With revPBE, we obtain for inverse spinel CuFe₂O₄ [Imma, No. 74] a Cu spin moment of 0.49 μ_B and a Fe spin moment of 3.55 μ_B.
Experiment gives AgBiBr6Cs2 (Fm-3m) a = 11.25 Å (cubic double perovskite, single crystal, 298 K). With HSEsol, we obtain for AgBiBr₆Cs₂ [Fm3̄m, No. 225] a cell parameter a of 11.203 angstrom.
Calculations on Cl₄CuRb₂ [Cmce, No. 64] with PBE+D3 yield a calculated direct band gap of 0.46 eV.
In the lab, Li2Pd3B (P4332) shows a volume of 12.83 Å³/atom (diffraction). Calculations on Li2Pd3B [P4332] with RPBE yield a volume of 13.6 Å^3/atom.
When Si2V (P6422) is measured, the longitudinal speed of sound is 8.76 km/s (by ultrasonic measurement), the transverse speed of sound is 5.54 km/s (by ultrasonic measurement) and the Debye temperature is 665 K (calorimetric, low-temperature specific heat). With r2SCAN+rVV10, we obtain for C40 Si₂V [P6₄22, No. 181] a longitudinal sound velocity of 9.28 km/s, a shear wave velocity of 5.88 km/s and a Debye temperature TD of 831 K.
Measurements on CdS (P63mc) find a bulk modulus of 61.5 GPa. With LAK, we obtain for wurtzite CdS [P6₃mc, No. 186] a bulk modulus K of 58 GPa.
Measurements on B2Lu (P6/mmm) find a = 3.244 Å (AlB2 type). Calculations on AlB2-type B₂Lu [P6/mmm, No. 191] with r2SCAN yield a cell parameter a of 3.236 angstrom and a cell parameter along the c axis of 3.703 angstrom.
In experiments on PtY (Pnma), the formation enthalpy is -208 kJ/mol (powder, direct synthesis calorimetry at 1473 K). With BEEF-vdW, with its ensemble's spread, we obtain for FeB-type PtY an E_f of -1.27 eV per atom.
In experiments on S3SnZr (Pnma), the band gap is 1.21 eV (powder, optical measurement). Calculations on S₃SnZr [Pnma, No. 62] with r2SCANh yield a calculated direct band gap of 1.76 eV.
Calculations on CsO₆ScSe₂ [Pnma, No. 62] with revTPSS yield an E_f of -1.75 eV per atom.
When Cr2HgSe4 (Fd-3m) is measured, a = 10.725 Å (spinel). Calculations on spinel Cr₂HgSe₄ with optB88-vdW yield a cell parameter a of 10.881 angstrom.
When Ca3Ga3TaSi2O14 (P321) is measured, the C33 is 227.3 GPa (296 K, at constant electric field), the C44 is 41.7 GPa (296 K, at constant electric field) and the C66 is 38.3 GPa (4.2 K, ultrasonic pulse-echo). Calculations on Ca3Ga3TaSi2O14 [P321] with optB88-vdW yield a c33 of 216 GPa, a c44 of 28.3 GPa and a c66 of 38.8 GPa.
When GaAs (F-43m) is measured, the longitudinal speed of sound is 5.2 km/s (cubic), the transverse speed of sound is 3.35 km/s (300 K) and the Debye temperature is 360 K (zinc blende, calorimetric). Calculations on zinc-blende GaAs [F-43m] with rev-vdW-DF2 yield a longitudinal sound velocity of 4.79 km/s, a shear wave velocity of 2.82 km/s and a Debye temperature TD of 324 K.
In experiments on BiClS (Pnma), the band gap is 1.89 eV (SbSI type). Calculations on demicheleite-(Cl) (BiClS) (on the r2SCAN+rVV10 structure) with LC-ωPBE yield a calculated direct band gap of 7.15 eV.
Calculations on MgGa2S4 [C2/c] with PBE+D3 yield a cell parameter a of 12.662 angstrom, a length of lattice vector b of 22.556 angstrom, a cell parameter along the c axis of 6.391 angstrom and a β angle of 108.73 deg.
With PBE0, we obtain for rock-salt NbC [Fm-3m] (remark: the same as without the splitting, since it is a metal in PBE0) a highest zone-centre mode frequency (LO/TO splitting included) of 549 1/cm.
Calculations on HfNiSn half-Heusler with PBEsol yield a c33 of 264 GPa, a c44 of 79.0 GPa and a c66 of 79.0 GPa.
In experiments on Te2Ti (P-3m1), the band gap is 0 eV (metallic, no gap). With HSE06+D3, we obtain for 1T-Te₂Ti a calculated energy gap of 0.00 eV.
With LDA, we obtain for Ru2Ge3 [P-4c2] an E_f of -0.38 eV per atom.
Calculations on BiO₁₂Pb₃V₃ [Cc, No. 9] (on the r2SCAN structure) with HISS yield a calculated direct band gap of 4.27 eV.
Measurements on AlAs (F-43m) find a C44 of 59 GPa. Calculations on AlAs with HSEsol yield a c33 of 119 GPa, a c44 of 57.2 GPa and a c66 of 57.2 GPa.
Experimentally, Cs2Hg3S4 (Ibam) has a band gap of 2.81 eV (direct). Calculations on Cs2Hg3S4 [Ibam] (on the r2SCAN+rVV10 structure) with HSE06 yield a calculated energy gap of 2.91 eV.
Calculations on spinel Fe₂O₄Zn with BLYP (remark: in its own antiferromagnetic order) yield a magnetic moment per atom of 0.00 μ_B/atom.
Experiment gives Ag5CsTe3 (P42/mnm) a = 14.672, c = 4.601 Å (diffraction). Calculations on Ag₅CsTe₃ [P4₂/mnm, No. 136] with vdW-DF-cx yield a cell parameter a of 14.500 angstrom and a cell parameter along the c axis of 4.509 angstrom.
As measured, GdO3Sc (Pnma) has a volume of 12.47 Å³/atom (diffraction). Calculations on orthorhombic GdO₃Sc with AM05 yield a volume of 12.3 Å^3/atom.
Experiment gives LaFe4Sb12 (Im-3) a = 9.14 Å (powder, X-ray diffraction). Calculations on LaFe4Sb12 [Im-3] with r2SCAN+rVV10 yield a cell parameter a of 9.129 angstrom.
In experiments on As2S3 (P21/c), a = 4.263, b = 9.606, c = 12.184 Å (monoclinic alpha (orpiment), 300 K, P21/c setting, synchrotron powder XRD, on the paper's own axes). Calculations on orpiment (As₂S₃) with B3LYP (remark: it relaxed far from the starting structure) yield a cell parameter a of 4.977 angstrom, a length of lattice vector b of 12.858 angstrom, a cell parameter along the c axis of 12.322 angstrom and a β angle of 113.81 deg.
Experimentally, LaN (Fm-3m) has a volume of 18.30 Å³/atom (diffraction). With SCAN, we obtain for rock-salt LaN [Fm-3m] a volume of 18.6 Å^3/atom.
Experiment gives SnF4 (I4/mmm) a formation enthalpy of -1188 kJ/mol (298.15 K). With RPBE, we obtain for SnF4 [I4/mmm] (remark: it relaxed far from the starting structure) an E_f of -2.28 eV per atom.
Calculations on BaO₅Tm₂Zn [Pnma, No. 62] with r2SCANh yield an E_f of -3.25 eV per atom.
With optB86b-vdW, we obtain for KO₈W₂Yb [C2/c, No. 15] an E_f of -2.58 eV per atom.
With r2SCAN0, we obtain for full-Heusler GeRu₂Ti a volume of 13.4 Å^3/atom.